With r²SCAN, we obtain for CaZn$_{2}$As$_{2}$ [P$\bar{3}$m1] a constant-volume temperature coefficient of the bandgap at room temperature of -0.12 meV/K, a band gap ZPR at fixed lattice parameters of -34 meV and a fixed-lattice el-ph ΔE$_{g}$(300 K) including ZPR of -59 meV.
With HSE, we obtain for B2SeS2 [I41md] an ε$_{∞}$ of 5.93, a refractive index (RI) of 2.44, an optical anisotropy Δn of 0.088, a reflectivity below the band gap of 0.175 and an electronic polarizability of 11.8 Å³ per formula unit.
Calculations on LaCu$_{2}$O$_{4}$ [I4$_{1}$/a] with r²SCAN yield a ΔE$_{f}$ of -1.85 eV atom⁻¹.
With PBEsol+SOC, we obtain for HfTiN2 [P4/mmm] a phonon energy ħω below which 50% of the resistivity ρ(77 K) arises of 19 meV.
Calculations on Na3AlF6 [P21/c] with r²SCAN yield a volume per atom of 11.5 Å³/atom. In experiments on Na3AlF6 (P21/c), the volume is 11.75 Å³/atom (diffraction).
With r2SCAN+U, we obtain for cubic perovskite TlCoF$_{3}$ (at a temperature of 300 K) a frequency below which phonons contribute 50% of κ$_{L}$ of 114 cm-1 and a frequency below which phonons contribute 90% of κ$_{L}$ of 280 cm-1.
Calculations on Mn$_{2}$VSe$_{4}$ [C2/m] with r²SCAN yield an rms displacement u$_{rms}$ of Se along [100] at T = 298 K of 0.100 angstrom, a b-axis RMS displacement of Se at 298 K of 0.097 angstrom and a r.m.s. amplitude of thermal vibration of Se along the c-axis at T = 298 K of 0.092 angstrom.
Calculations on Pt$_{2}$IrO$_{6}$ [C2/m] (at a temperature of 300 K) with r2SCAN+rVV10 yield a frequency below which phonons contribute 50% of κ$_{L}$ of 118 cm-1 and a frequency below which phonons contribute 90% of κ$_{L}$ of 205 cm-1.